Computed values

MoW2 [Cmme] by r2SCAN => atomic volume 16 A^3/atom
3R graphite (C), at 1.5 GPa by LDA => atomic volume 8 A^3/atom; vs experiment: C (R-3m) at ambient pressure: volume 8.74 Å³/atom (diffraction)